{"compound": "GaAl3Pd2Sc3", "space_group": "P-6, hexagonal", "method": "DFT-r2SCAN", "V/N [Å³ per atom]": 17.7}
{"compound": "Sc2O3 (scandium oxide)", "space_group": "C2/m, monoclinic", "experiment": "Sc2O3 (Ia-3): volume 11.96 Å³/atom (diffraction)", "method": "PET-OMAD-S (machine-learned potential)", "V/N [Å³ per atom]": 11.9}
{"compound": "AuLa2LiO2S2", "space_group": "P-4m2, tetragonal", "method": "DFT-PBEsol", "V/N [Å³ per atom]": 17.4}
{"compound": "Sc3Ni2Hg", "space_group": "P4/mmm", "method": "BEEF-vdW", "V/N [Å³ per atom]": 18.1}
{"compound": "NbMoRuCo", "space_group": "F-43m", "system": "+1.2% uniaxial strain along [111]", "method": "DFT-r2SCAN", "remark": "doubtful", "V/N [Å³ per atom]": 14.8}
{"compound": "PtTi3S8", "space_group": "P-3m1, trigonal", "method": "vdW-DF2", "V/N [Å³ per atom]": 21.4}
{"compound": "Mn2B (dimanganese boride)", "space_group": "I4/mcm, tetragonal", "experiment": "volume 9.29 Å³/atom (diffraction)", "method": "PET-OMAD-S (machine-learned potential)", "V/N [Å³ per atom]": 8.5}
{"compound": "MgSrBa2S4", "space_group": "P2/m, monoclinic", "method": "DFT-HSE06", "V/N [Å³ per atom]": 27.4}
{"compound": "MgCu2-type Ni2Sc", "experiment": "volume 13.84 Å³/atom (diffraction)", "method": "MACE-MPA-0 (machine-learned potential)", "V/N [Å³ per atom]": 13.7}
{"compound": "ScNaO2", "space_group": "R-3m, rhombohedral", "experiment": "volume 11.77 Å³/atom (diffraction)", "method": "PBEsol+U", "V/N [Å³ per atom]": 14.0}
{"compound": "DySnO", "space_group": "P4/nmm", "method": "HSE12s", "remark": "not the ground state", "V/N [Å³ per atom]": 20.4}
{"compound": "Zr2MoGe2", "space_group": "P4/mbm", "method": "DFT-r2SCAN", "V/N [Å³ per atom]": 17.9}
{"compound": "CoCN2 (cobalt carbodiimide)", "space_group": "P6_3/mmc, hexagonal", "method": "SevenNet-l3i5 (machine-learned potential)", "V/N [Å³ per atom]": 10.0}
{"compound": "Cu4HfSc5", "space_group": "P4/mmm, tetragonal", "method": "DFT-PBEsol", "V/N [Å³ per atom]": 17.6}
{"compound": "Hf4N3", "space_group": "R-3m", "method": "PET-MAD-S 1.6 (machine-learned potential)", "V/N [Å³ per atom]": 13.2}
{"compound": "ordered Sn0.5Ge0.5", "space_group": "Amm2, orthorhombic", "method": "GFN1-xTB (tight binding)", "V/N [Å³ per atom]": 20.2}
{"compound": "LiAlHf2O6", "space_group": "Pmm2", "method": "SevenNet-l3i5 (machine-learned potential)", "V/N [Å³ per atom]": 12.9}
{"compound": "Ca2Co2O5", "space_group": "P4/mmm", "experiment": "Ca2Co2O5 (Pbcm): volume 11.94 Å³/atom (100 K, diffraction)", "method": "MACE-MPA-0 (machine-learned potential)", "remark": "not the ground state", "V/N [Å³ per atom]": 11.9}
{"compound": "ZrTa3Pt2Ge4", "space_group": "P-1", "method": "PET-OMAD-S (machine-learned potential)", "V/N [Å³ per atom]": 16.5}
{"compound": "Hf2VB6", "space_group": "P6/mmm", "method": "r2SCAN-L", "V/N [Å³ per atom]": 9.3}
{"compound": "Al2CuNiCo", "space_group": "P3m1, trigonal", "system": "pressurized to 3 GPa", "method": "PET-OMat-S (machine-learned potential)", "V/N [Å³ per atom]": 13.0}
{"compound": "Tl2SbBi", "space_group": "Ima2, orthorhombic", "method": "PET-OMat-S (machine-learned potential)", "V/N [Å³ per atom]": 41.1}
{"compound": "NbTiSi4", "space_group": "F222, orthorhombic", "method": "MACE-MPA-0 (machine-learned potential)", "V/N [Å³ per atom]": 14.5}
{"compound": "LaZn3Al", "space_group": "I4mm", "method": "WC", "V/N [Å³ per atom]": 19.0}
{"compound": "wurtzite-stannite Cu2MgSiS4", "system": "biaxial ε∥ = -1%, (001) plane", "experiment": "unstrained Cu2MgSiS4 (Pmn21): volume 18.83 Å³/atom (293 K, diffraction)", "method": "DFT-HSE06", "V/N [Å³ per atom]": 18.7}
{"compound": "Al4PtSc2Si2", "space_group": "I4/mmm, tetragonal", "method": "SevenNet-0 (machine-learned potential)", "V/N [Å³ per atom]": 17.6}
{"compound": "AgRbSiCl6", "space_group": "P312, trigonal", "system": "pressurized to 2 GPa", "method": "DFT-PBEsol", "V/N [Å³ per atom]": 25.8}
{"compound": "Ga4Au3NiCa2", "space_group": "P-4m2, tetragonal", "method": "DFT-PBEsol", "V/N [Å³ per atom]": 18.9}
{"compound": "SrO", "space_group": "Pm-3m", "experiment": "SrO (Fm-3m): volume 14.99 Å³/atom (diffraction)", "method": "rigid-ion Morse (force field)", "V/N [Å³ per atom]": 14.9}
{"compound": "Ti2Sb", "space_group": "Pnma, orthorhombic", "method": "DFT-PBEsol", "V/N [Å³ per atom]": 18.2}
{"compound": "FePd (iron palladium)", "space_group": "Pm-3m, cubic", "method": "EAM (force field)", "remark": "not the ground state", "V/N [Å³ per atom]": 13.1}
{"compound": "AuAgCo4Y6", "space_group": "I4/mmm, tetragonal", "method": "HSEsol", "remark": "doubtful", "V/N [Å³ per atom]": 20.7}